Computed values

Cd3PSb (space group Pmm2) by DFT-PBEsol => ΔE_f 0.07 eV per atom
CdMnSe2 (space group P3m1) by DFT-PBE => unit cell dimension a 4.295 Å, lattice parameter c 6.955 Å, crystallographic density D_x 4.861 g cm⁻³, mean nearest-neighbor separation 2.585 Å
WTaN2 (space group P4/mmm) by DFT-r2SCAN => ΔE_f -0.36 eV per atom
Bi3Ca6Br2Cl (space group P31m) by PBE0@PBE => calculated energy gap 2.23 eV
Sc2GeSnO7 (space group Cm) by rigid-ion Morse (force field) (remark: doubtful: it relaxed to a cell whose proportions differ from the given one's by over 8%; without LO-TO splitting) => maximum zone-center phonon frequency (no LO-TO splitting) 969 cm^-1
W2Mo2SSe7 (space group P3m1) by GFN1-xTB (tight binding) => direction-averaged hole mass m_h (harmonic mean) 0.899 m0
PtPdS4, sheet, +1.5% biaxial strain in its plane by DFT-PBEsol => calculated direct gap E_g,dir 1.129 eV
Sn4SSe3 (space group P4/mmm) by PET-OMAD-S (machine-learned potential) => ΔE_f -0.44 eV per atom
W2TiS3Se3 (space group P3m1) by DFT-HSE06 => calculated energy gap 0.00 eV
TaTi (space group Cmmm), +3% equibiaxial strain in (001) by SevenNet-0 (machine-learned potential) => frequency of the lowest Γ-point optical mode (negative values denote imaginary frequencies) 63.19 cm^-1
1T-stannic selenide (space group P-3m1), +2% equibiaxial strain in (0001) by PBE+D3(BJ) (remark: without LO-TO splitting) => maximum zone-center phonon frequency (no LO-TO splitting) 230 cm^-1
B2NSb (space group R3m) by WC => density of states N(E) averaged over approximately E_F ± 0.2 eV 0.199 states/eV per atom, mean Fermi velocity ⟨v_F⟩ 4.595 10⁵ m/s
ReSeTe (space group P-3m1) by DFT-PBE => density of states N(E) averaged over approximately E_F ± 0.2 eV 0.747 states/eV per atom
TaAs (space group I41md), +3% biaxial strain in the (110) plane by DFT-PBEsol => strain component in the direction normal to (110) -1.186 %
rock-salt lead monotelluride by RPBE => ΔE_f -0.43 eV per atom [experiment: formation enthalpy = -0.366 eV per atom (at 298 K)]
PtTiS2Se2 (space group P2/m), with the lattice vectors of SnPtS2Se2 by rev-vdW-DF2 (remark: doubtful) => density of states N(E) averaged over approximately E_F ± 0.2 eV 0.349 states/eV per atom
HfZrSr2O6 (space group I4/m), +1.5% equibiaxial strain in (110) by DFT-PBE => calculated energy gap 3.84 eV
NbAlCr2Se6 (space group R3) by PET-OMat-S (machine-learned potential) => elastic constant C44 42.24 GPa, Poisson's ratio (Voigt–Reuss–Hill average) 0.230, polycrystalline longitudinal elastic wave velocity v_l 4.378 km s⁻¹, S-wave velocity of the polycrystalline material 2.592 km s⁻¹, Debye temperature derived from elastic moduli 310.1 K
Ge2MoCrTe6, sheet by DFT-PBEsol => density of states N(E) averaged over approximately E_F ± 0.2 eV 0.316 states/eV per atom, spin polarisation near the Fermi level 12.96 %, maximum local spin moment 2.855 μB
CuNiV2Sc2 (space group P4/mmm) by BLYP (remark: doubtful: it includes the strain energy of another functional's geometry) => ΔE_f -0.01 eV per atom
Sn2GeSiO8 (space group Cmm2), -1.5% uniaxial deformation along [001] by DFT-PBEsol => E(ε) − E(0) 3.052 meV per atom, stress along the uniaxial loading direction (positive for tension) -6.215 GPa
TiWO4 (space group I-4m2), +1.5% equibiaxial strain in (001) by rSCAN => density of states N(E) averaged over approximately E_F ± 0.2 eV 0.353 states/eV per atom, E(ε) − E(0) 10.05 meV per atom, average in-plane stress (σ_xx + σ_yy)/2 (tensile > 0) 10.10 GPa
Ti2VHfO8 (space group P422) by PET-OMat-S (machine-learned potential) => V/N 10.1 Å³ per atom
TaTiO4 (space group I41md) by DFT-PBEsol (remark: doubtful: it includes the strain energy of another functional's geometry) => total energy with respect to the Cmc21 structure -172.1 meV per atom